Calculated properties

InAlO₃ (R3c) was studied in hybrid DFT (HSE06), where its computed minimum direct band gap equals 3.868 eV. Experimentally, In2Ge2O7 (C2/m) at ambient pressure has a band gap of 4.43 eV. Within HSE06@PBE, thortveitite-type In₂Ge₂O₇ (C2/m) (pressure: 5 GPa) is found to have a computed minimum direct band gap of 3.748 eV. Within DFT-PBEsol, half-Heusler LuNiBi (remark: doubtful: the gap is so narrow that the bands may be crossed or inverted) is found to have a computed bandgap of 0.10 eV. Within revPBE+SOC, Mg₂Zn₂S₃Se (P3m1) (under biaxial strain of +0.8% in the (10-10) plane) is found to have an electron effective mass m* of 0.21 mₑ. Within rev-vdW-DF2, WSSe (P2/m) is found to have a volumetric mass density of 8.474 g/cm³, a mean NN distance of 2.474 angstrom, an a of 5.598 angstrom, a lattice parameter b of 3.235 angstrom, a c-axis lattice parameter of 6.387 angstrom and an angle β between the conventional lattice vectors a and c of 92.21 deg. In experiments on Th2Ag (I4/mcm), the band gap is 0 eV (a metal, no gap). Within DFT-PBEsol, Th₂Ag (I4/mcm) is found to have a computed bandgap of 0.00 eV. TiRuTe (F-43m) (under biaxial strain of +3% in the (111) plane) was studied in DFT-PBE, where its computed bandgap equals 0.55 eV. Pt2Si3 (P63/mmc) (+0.8% biaxial strain in the (0001) plane) was studied in DFT-PBE, where its softest optical mode frequency at q = 0 (negative if unstable) equals -30.74 1/cm. W₃MoS₄Te₄ (Pm) was studied in PBE+D3(BJ), where its mean density of states in a window of roughly ±0.4 eV centred on EF equals 0.327 states/eV per atom. CuCo3 (R-3m) was studied in DFT-PBE, where its (ρλ)_ab equals 5.774 10⁻¹⁶ Ω m² and its ρλ product along [001] equals 8.836 10⁻¹⁶ Ω m². Mo4O5 (I4/m) was studied in DFT-PBE (remark: doubtful: the cell's symmetry or starting geometry may have kept it from a lower structure), where its mean density of states in a window of roughly ±0.2 eV centred on EF equals 0.683 states/eV per atom. Within PBE+D3(BJ), Mo₃ReS₈ (Imm2) (pressure: 2 GPa) is found to have a mean density of states in a window of roughly ±0.4 eV centred on EF of 0.241 states/eV per atom. YGaO₃ (R32) was studied in DFT-PBE, where its electron effective mass m* equals 0.37 mₑ. AlBNSb (R3m) was studied in PBE+D3(BJ), where its C33 equals 261.5 GPa, its C44 equals 40.75 GPa, its Poisson's ratio νH in the Hill approximation equals 0.272, its vL (polycrystal) equals 6.240 km s⁻¹, its vt (polycrystal) equals 3.491 km s⁻¹ and its elastic Debye temperature θD equals 474.6 K. Within GLLB-SC, Al₂AsSb (Pmn2₁) (-1.5% [010] uniaxial strain) is found to have an electron effective mass m* of 0.34 mₑ. AuBiPI (R3m) was studied in DFT-PBEsol, where its V/N equals 27.8 Å³ per atom. Within DFT-PBE, InH3 (Pm-3m) is found to have a mean density of states in a window of roughly ±0.4 eV centred on EF of 0.118 states/eV per atom. ZrMoSe₅ (I4mm) was studied in DFT-PBEsol, where its enthalpy of formation equals -0.23 eV atom⁻¹. In experiments on LaGaO3 (Pnma), the volume is 11.74 Å³/atom (diffraction). Within MACE-MPA-0 (machine-learned potential), cubic perovskite LaGaO₃ is found to have a V/N of 12.0 Å³ per atom. Within DFT-PBE, Zr3Si3N8 (P-6) (+1.6% biaxial strain in the (0001) plane, other dimensions held) is found to have a mean NN distance of 1.861 angstrom, a shortest Zr–neighbor distance in the first coordination shell of 2.023 angstrom and a longest Zr bond length in the first coordination shell of 2.143 angstrom. In the lab, GaSb (F-43m) at ambient pressure shows a band gap of 0.67 eV (direct). Within DFT (LDA), GaSb (Pa-3) (pressure: 2 GPa) is found to have a computed bandgap of 0.00 eV. Within DFT (r2SCAN), Fe₆SnGe₂Si₃ (P3m1) is found to have a magnetic moment of 0.89 μ_B/atom. Within DFT-PBE, cubic BN (under biaxial strain of -1% in the (001) plane) is found to have an E(ε) − E(0) of 3.487 meV per atom and a mean biaxial stress (tension positive) of -9.084 GPa. α-Li₃N (under biaxial strain of -3% in the (10-10) plane) was studied in DFT-PBEsol (remark: without LO-TO splitting), where its highest Γ-point phonon frequency equals 795 1/cm.